Computed values

Crystal & Symmetry & Case & Theory & Remark & Calculated smallest valence-to-conduction band gap at the same k-point [eV] & experimental value \\
\hline
GeS & - & isolated sheet & r²SCAN & - & 2.030 & - \\
PbZr3O4F6 & Fm-3m & at 4 GPa & AM05 & - & 3.479 & - \\
fluorite-type SrCl2 & - & - & GW (G0W0 from PBE) & - & 7.891 & band gap = 7.5 eV (Cl K and L2) \\
Li2TaSbO6 & R3, no. 146 & at 12 GPa & WC & - & 3.630 & - \\
Hf2PtNiGe2 & P-4m2 & +2% biaxial strain in the (001) plane & r2SCAN0 & - & 1.598 & - \\
Si2CN4 & Aea2, no. 41 & -1.2% biaxial strain in the (001) plane & HSE06@PBE & - & 5.843 & - \\
MgZrO3 & Cm, no. 8 & - & HSE06@PBE & - & 4.983 & - \\
InGaO3 & Cm & +3% uniaxial strain along [001] & PBE0@PBE & - & 3.463 & unstrained InGaO3 (β-Ga2O3 type, C2/m): band gap = 3.3 eV (approximate) \\
columbite-type SnO2 & - & at 8 GPa & HSEsol & - & 3.056 & SnO2 (Pbcn): band gap = 3.74 eV (film, optical transmission) \\
orthorhombic SnF2 & - & +1% uniaxial strain along [100] & rev-vdW-DF2 & - & 3.834 & - \\
InTe & - & isolated sheet, +2% biaxial strain in its plane & PBE0@PBE & - & 2.244 & - \\
cadmium dolomite (MgCdC2O6) & - & -1% biaxial strain in the (0001) plane & HSE06@PBE & - & 6.223 & - \\
InGa2AlP4 & P-4m2 & - & BLYP & - & 0.939 & - \\
ordered W0.5Mo0.5Te2 & P-6m2, no. 187 & +1% biaxial strain in the (0001) plane & rev-vdW-DF2 & - & 0.847 & - \\
PbHfO2S & P4/mmm, no. 123 & - & optB86b-vdW & - & 1.523 & - \\
Ba2ScNbO6 & P4/mmm, no. 123 & +1% uniaxial strain along [110] & r²SCAN & - & 1.005 & - \\
SnSiSSe3 & - & isolated sheet & HSE & - & 1.238 & - \\
MoSeS & - & isolated sheet & HSEsol & - & 2.244 & - \\
CaHCl & - & isolated sheet & PBE+SOC & - & 3.896 & - \\
CsCuO2 & Cmcm, no. 63 & - & GGA-PBEsol & doubtful & 1.186 & - \\
Ge2SiN4 & I-42d & -0.75% biaxial strain in the (100) plane & GGA-PBEsol & - & 2.705 & - \\
K2HfF6 & C2/c, no. 15 & +2% biaxial strain in the (001) plane, other dimensions held & HSE06@PBE & - & 9.196 & - \\
Ag2S & Cmcm, no. 63 & -1% biaxial strain in the (001) plane & r²SCAN & - & 1.665 & unstrained Ag2S (P21/c): band gap = 1.1 eV (approximate value) \\
SrPbSn2O6 & P4/mmm & - & GGA-PBEsol & - & 1.843 & - \\